Computed values

- BaMg3Se4 (P-3m1): HSE06 computed minimum direct band gap 2.25 eV
- tetragonal HfFeRu₄Ge₂ (I4₁/amd, No. 141): r²SCAN+rVV10 mean atomic volume 14.0 Å³ per atom
- tetragonal gamma-LiAlO$_{2}$: r2SCAN magnetic moment 0.00 Bohr magnetons per atom
- A15 Nb3Os (Pm-3n): r2SCAN E$_{f}$ -0.31 eV atom⁻¹
- K$_{2}$P$_{4}$O$_{11}$ (#1): r2SCAN mean atomic volume 15.6 Å³ per atom
- ZrO2 (P42/nmc): derived from diffusion Monte Carlo on cohesion (with LDA's fixed nodes, against r²SCAN+rVV10) DMC lowering of the cohesive energy 0.05 eV atom⁻¹
- CaGdAlO$_{4}$ (#12): PBE calculated density 5.84 g/cc, crystal binding energy relative to isolated atoms 6.23 eV atom⁻¹
- K$_{4}$Nb$_{4}$V$_{2}$O$_{17}$ (#164): r²SCAN+rVV10 mean atomic volume 14.0 Å³ per atom
- CsHg$_{2}$GaF$_{6}$ (#82): HSE06 computed minimum direct band gap 4.60 eV, calculated density 5.21 g/cc, energy above the convex hull of competing phases 167 meV/atom
- EuTiO$_{3}$(OH) (#12): r2SCAN calculated density 5.18 g/cc, energy above the convex hull of competing phases 36 meV/atom, crystal binding energy relative to isolated atoms 5.75 eV atom⁻¹
- RbGd2CuS4 (Cmcm): PBE mean atomic volume 24.3 Å³ per atom [measured: volume 23.69 Å³/atom (153 K, diffraction)]
- Ta$_{3}$Ni$_{3}$B$_{2}$P (#189): a learned potential, which relaxed it where DFT didn't MLIP-relaxed volume 11.56 Å³ per atom, formation energy of the structure optimised solely with a machine-learnt potential -0.647 eV atom⁻¹, ML-predicted energy above hull at the ML-relaxed geometry 54 meV/atom